We ran PBEsol on the (10-10) facet of ordered Zr0.5Hf0.5C in R-3m (5.7 Å thick film) and found that its γ_surf is 4.04 J/m^2.
We ran PBEsol on the (101) facet of tantalum disilicide (TaSi2) in I4/mmm (9.1 Å thick film) and found that its work function Φ is 4.89 eV. Experiment gives TaSi2 (P6222) a work function of 4.71 eV (298 K).
When Bi(Sn) in ordered Sn0.5Ge0.5O2 in P-421m (site fraction 1/4) is calculated with r²SCAN, the ΔE_sub is 3.53 eV.
When Br(Te) in Sn2S2SeTe in P3m1 (-2% biaxial strain in the (0001) plane (indexed on the ordered cell), 1 in 4) is calculated with PBE+D3(BJ), the ΔE_sub is -1.23 eV.
When 3C-carborundum is calculated with LDA (remark: doubtful: it includes the strain energy of another functional's geometry), the heat of formation is -0.24 eV per atom. Measurements on SiC (F-43m) find a formation enthalpy of -65.3 kJ/mol (β, cubic, 298 K).
When the (11-20) facet of CuPt-ordered GaAs0.5Sb0.5 in R3m (6.3 Å thick film) is calculated with PBE, the EA is 4.62 eV.
We ran Tersoff (force field) on the (110) facet of zinc blende gallium mononitride (20.7 Å thick film) and found that its γ_surf is 2.04 J/m^2.
When the Mn-Fe-Pt-Ni compound MnFePtNi9 in Amm2 is calculated with SCAN (remark: doubtful: it includes the strain energy of another functional's geometry), the mixing enthalpy with respect to Cmmm Mn2PtNi9 and Cmmm Fe2PtNi9 is -1.042 meV/atom.
We ran PBE on a neutral Si-on-Co antisite (site 2 of 2) in TiVCo2Si2 in Pmn21 (24-atom cell, from the pure elements) and found that its formation enthalpy is 0.76 eV.
We ran PBEsol on v(Zr)^× in zirconium(IV) oxide (ZrO2) in Pca21 (O-rich limit, 24-atom supercell) and found that its formation enthalpy is 5.70 eV.
We ran PBE on the (100) facet of ordered GeS0.75Se1.25 in C2 (10.2 Å thick film) and found that its EA is 4.33 eV.
We ran PBEsol on O(i)^× in elemental rubidium (Rb) in Im-3m (relative to the pure elements, supercell of 32 atoms) and found that its formation enthalpy is -2.98 eV.
When IrSbS in Pmn21 is calculated with LDA, the lowest q = 0 optical phonon frequency ν_opt (minus sign if imaginary) is 94.60 cm^-1.
When H(O) in alpha-PbO2-type germanium(IV) oxide (site fraction 1/16) is calculated with SevenNet-0 (machine-learned potential), the ΔE_sub is 3.56 eV.
When ordered RuGe0.5Si0.5 in P21 is calculated with PBE, the average volume per atom is 13.9 A^3/atom.
We ran PBEsol on the (100) facet of collapsed tetragonal calcium iron arsenide (3.9 Å thick film) (remark: doubtful) and found that its theoretical energy band gap is 0.00 eV.
We ran r²SCAN on a neutral O interstitial in rhombohedral BiFeO3 in R3c (30-atom cell) and found that its total spin magnetic moment of the cell is 0.000 Bohr magnetons and its maximum site-projected spin moment is 3.958 Bohr magnetons.
We ran PET-OMAD-S (machine-learned potential) on Sc4InN5 in I4/m and found that its GH is 134.4 GPa, its Young's modulus E in the Hill approximation is 328.4 GPa, its C11 is 366.0 GPa, its C12 is 111.8 GPa, its C13 is 113.1 GPa and its C33 is 362.2 GPa.
We ran LDA on W(Mo) (site 2 of 3) in TaMoN2 (tantalum molybdenum nitride) in P-6 (site fraction 1/9) and found that its DOS within ~0.4 eV of EF is 0.489 states/eV per atom.
When the (010) surface of Fe5Co in Cmmm (6.0 Å film) is calculated with MACE-MPA-0 (machine-learned potential), the γ_surf is 2.41 J/m^2.
We ran SevenNet-l3i5 (machine-learned potential) on BaSrHfZrO6 in P2/m and found that its average volume per atom is 14.7 A^3/atom.
We ran r2SCAN+D3(BJ) on the (001) facet of C54 titanium disilicide in Fddd (10.6 Å thick film) and found that its γ_surf is 2.42 J/m^2.
When a sheet of BiSbTe3 in P21/m (1 layer) is calculated with PBE0@PBE, the ionisation energy is 5.62 eV.
When chalcopyrite copper indium selenide in I-42d is calculated with MACE-MPA-0 (machine-learned potential), the average volume per atom is 25.4 A^3/atom. In the lab, it shows a volume of 24.29 Å³/atom (diffraction).